Calculated properties

With SevenNet-l3i5 (machine-learned potential), we obtain for tetragonal AgLi₃Y₂Ba₂ (space group I4mm) (remark: doubtful: it relaxed to a cell whose proportions differ from the given one's by over 8%) a bulk elastic modulus of 21 GPa. With GGA-PBEsol, we obtain for cubic Ge₅Sb₃ (space group Pm-3m) a bulk elastic modulus of 71 GPa. Calculations on Hf6NbCr2In3 (space group Cmmm) with GGA-PBEsol yield a bulk elastic modulus of 126 GPa. With r²SCAN, we obtain for tetragonal calcium disulfide (CaS₂) (space group I4/mcm) a bulk elastic modulus of 60 GPa. With PET-OMat-S+D3(BJ) (machine-learned potential), we obtain for triclinic As₄Te₃SeCl₄ (space group P1) a bulk elastic modulus of 23 GPa. With GGA-PBEsol, we obtain for hexagonal Zr₂Lu₃Sc (space group P-62m) a bulk elastic modulus of 66 GPa. Calculations on rhombohedral NbTaLi₂Se₆ (space group R3) with HISS+SOC yield a bulk elastic modulus of 49 GPa. With r²SCAN, we obtain for monoclinic Cd₃Hg₂ (space group C2/m) (remark: doubtful: it relaxed to a cell whose proportions differ from the given one's by over 8%) a bulk elastic modulus of 47 GPa. With GGA-PBEsol, we obtain for rhombohedral V₃TiO₆ (space group R3) (remark: doubtful) a bulk elastic modulus of 243 GPa. Calculations on tetragonal Pt₂ZrSr (space group P4/mmm) with HSE yield a bulk elastic modulus of 92 GPa. Calculations on trigonal Hg₈S₃SeTe₄ (space group P3m1) with Stillinger-Weber (force field) yield a bulk elastic modulus of 50 GPa. Calculations on tetragonal IrTi₂ (space group I4/mmm) with BEEF-vdW yield a bulk elastic modulus of 179 GPa. Calculations on orthorhombic TlPt₅ (space group Cmmm) with GGA-PBEsol yield a bulk elastic modulus of 236 GPa. Calculations on In2Al3GaAs4P2 (space group Cm) with GGA-PBEsol yield a bulk elastic modulus of 69 GPa. Calculations on tetragonal AlCuI₄ (space group I-4) with GGA-PBEsol yield a bulk elastic modulus of 9 GPa. Calculations on GdScCu2O2Te2 (space group P4mm) with GGA-PBEsol yield a bulk elastic modulus of 84 GPa. With PET-OMAD-S (machine-learned potential), we obtain for low cristobalite (silica) a bulk elastic modulus of 12 GPa. In experiments on it, the bulk modulus is 11.5 GPa (single crystal, X-ray diffraction under pressure). Calculations on rhombohedral W₆Ta (space group R-3m) with HSE yield a bulk elastic modulus of 312 GPa. With PET-MAD-S 1.6 (machine-learned potential), we obtain for monoclinic InNaLi₂I₄ (space group P2/m) a bulk elastic modulus of 18 GPa. Calculations on cubic Zn₆GeO₈ (space group Fm-3m) with GGA-PBEsol yield a bulk elastic modulus of 165 GPa. Calculations on ZrPtGe (space group F-43m) with DFT-LDA yield a bulk elastic modulus of 170 GPa. Calculations on tetragonal SnMn₂ (space group I4/mmm) with GGA-PBEsol yield a bulk elastic modulus of 133 GPa. With rev-vdW-DF2, we obtain for orthorhombic Hg₃STe₂ (space group Imm2) a bulk elastic modulus of 40 GPa. With PET-MAD-S 1.6 (machine-learned potential), we obtain for tetragonal ZnFr₂F₅ (space group P4/mmm) a bulk elastic modulus of 39 GPa. With GGA-PBEsol, we obtain for trigonal Ag₂InY₃ (space group P-3m1) a bulk elastic modulus of 71 GPa. With GGA-PBEsol, we obtain for tetragonal PtRhCo₈ (space group P4/m) a bulk elastic modulus of 242 GPa. With GGA-PBEsol, we obtain for trigonal Ti₃SrBa₂O₉ (space group P3m1) a bulk elastic modulus of 133 GPa. Calculations on hexagonal AlInO₂ (space group P6₃/mmc) with PET-OMAD-S (machine-learned potential) yield a bulk elastic modulus of 161 GPa. With HSE, we obtain for tetragonal ZnPd₂Au (space group P4/mmm) (remark: doubtful: it relaxed to a cell whose proportions differ from the given one's by over 8%) a bulk elastic modulus of 151 GPa. With HSE, we obtain for Rb2CdF2I2 (space group I4/mmm) a bulk elastic modulus of 12 GPa. With DFT-LDA, we obtain for cubic Sc₆SiGeC₂ (space group Fm-3m) a bulk elastic modulus of 120 GPa. Calculations on Mg3Cd2HgS6 (space group P3m1) with PET-MAD-S 1.6 (machine-learned potential) yield a bulk elastic modulus of 58 GPa.